| Crystal | Symmetry | System | Theory | Remark | Formation enthalpy [eV atom⁻¹] | observed |
|---|---|---|---|---|---|---|
| wurtzite AlAs | P63mc | - | LDA | doubtful: it includes the strain energy of another functional's geometry | -0.49 | AlAs (F-43m): formation enthalpy = -0.607 eV/atom |
| cinnabar-type cadmium telluride | - | - | SevenNet-l3i5 (machine-learned potential) | - | -0.37 | CdTe (F-43m): formation enthalpy = -93 kJ/mol |
| CrIBr2 | - | 2D form | WC | doubtful: it includes the strain energy of another functional's geometry | -0.83 | - |
| ScTaO4 | P21 | - | PBEsol | - | -3.28 | - |
| BiSbSe2Te | R3m | sheet, 1 layer | PBE+D3(BJ) | - | -0.17 | - |
| AlGa2NAs2 | Imm2, orthorhombic | - | PBEsol | - | -0.31 | - |
| GeSi2C2 | R3m, rhombohedral | - | PBEsol | - | 0.22 | - |
| Ga2SbBi | R3m | - | r2SCAN | - | -0.12 | - |
| PtCuAl4 | R-3m | - | r2SCAN+SOC | doubtful: it includes the strain energy of another functional's geometry | -0.59 | - |
| Bi4Sb2Te9 | C2/m, monoclinic | - | PET-OMAD-S+D3(BJ) (machine-learned potential) | - | -0.19 | - |
| cotunnite-type CaH2 | Pnma | - | r2SCAN | - | -0.67 | formation enthalpy = -189 kJ/mol (298.15 K) |
| W2NbS5Se | Cm, monoclinic | 2D form, 1-layer-thick film | PET-OMAD-S (machine-learned potential) | doubtful: it includes the strain energy of another functional's geometry | -0.94 | - |
| CuAg | C2/m, monoclinic | - | r2SCAN | - | 0.10 | - |
| TiTa2C3 | I4/mmm, tetragonal | - | r2SCAN | doubtful: it includes the strain energy of another functional's geometry | -0.88 | - |
| Zn6Te2SSe3 | C2, monoclinic | - | PBE+D3 | - | -0.65 | - |
| Ir2Se3 (iridium(III) selenide) | Pbcn, orthorhombic | - | PBEsol | - | -0.27 | - |
| Ni4SiGeO8 | F-43m, cubic | - | PBEsol | doubtful | -1.33 | - |
| tetragonal diplatinum silicide | - | - | PET-OMat-S (machine-learned potential) | - | -0.71 | formation enthalpy = -213 kJ/mol (298 K) |
| Ga4In2P3As3 | P1, triclinic | - | PET-OMat-S (machine-learned potential) | - | -0.31 | - |
| epsilon-Ti2N | P42/mnm | - | PBEsol | - | -1.45 | formation enthalpy = -397.4 kJ/mol, or -1.373 eV/atom (handbook value quoted as experimental) |
| Zn3Si2GeN6 | P31m | - | PET-MAD-S 1.6+D3(BJ) (machine-learned potential) | - | -0.57 | - |
| ThGeO4 (thorium germanate) | I41/a, tetragonal | - | MACE-MPA-0+D3(BJ) (machine-learned potential) | - | -3.02 | - |
| MoW2S5Se | Cm, monoclinic | - | PBE+D3(BJ) | - | -0.91 | - |
| Sn2CaBaO6 | Fm-3m, cubic | - | MACE-MPA-0 (machine-learned potential) | - | -2.27 | - |